Simulation summary

Experiment gives GeS0.5Se0.5 (alloy, Pnma) an ionisation energy of 5.6 eV (XPS). Calculations on a two-dimensional (2D) nanosheet of ordered GeS0.5Se0.5 (#26) (4 layers thick) with LDA (remark: doubtful) yield an E_vac − E_VBM of 4.63 eV.
Calculations on the (110) facet of ordered Sc0.8Ga0.2N (#12) (8.9 Å thick film) with GGA-PBEsol yield an E_vac − E_VBM of 3.53 eV.
With rVV10, we obtain for a sheet of MgSn2GeO4 (Pm) (2 layers) (remark: doubtful) an E_vac − E_VBM of 4.39 eV.
Calculations on a two-dimensional (2D) nanosheet of Br2ClCr with GGA-PBEsol yield an E_vac − E_VBM of 6.17 eV.
With LDA, we obtain for the (010) facet of AlGaInP3 (#44) (7.9 Å thick film) an E_vac − E_VBM of 5.55 eV.
Calculations on the (100) facet of CGe2Si3 (#119) (3.6 Å thick film) with GGA-PBE yield an E_vac − E_VBM of 4.45 eV.
Calculations on the (10-10) facet of AlInO3 (#194) (8.5 Å thick film) with r²SCAN yield an E_vac − E_VBM of 5.87 eV.
With optB88-vdW, we obtain for the (100) facet of Cd4S2Se3Zn (#44) (8.3 Å thick film) an E_vac − E_VBM of 5.92 eV.
With r²SCAN, we obtain for the (100) facet of cubic germanium telluride (6.0 Å thick film) an E_vac − E_VBM of 4.01 eV.
With GGA-PBEsol, we obtain for the (010) facet of BrCdS2Sb (#12) (7.8 Å thick film) an E_vac − E_VBM of 6.12 eV.
In the lab, TiO2 (phase not stated) shows an ionisation energy of 7.3 eV. With RPBE, we obtain for the (010) facet of baddeleyite-type titanium dioxide (#14) (7.3 Å thick film) an E_vac − E_VBM of 5.34 eV.
With r²SCANh, we obtain for the (11-20) facet of Mg2S3SeZn2 (#156) (3.9 Å thick film) an E_vac − E_VBM of 6.88 eV.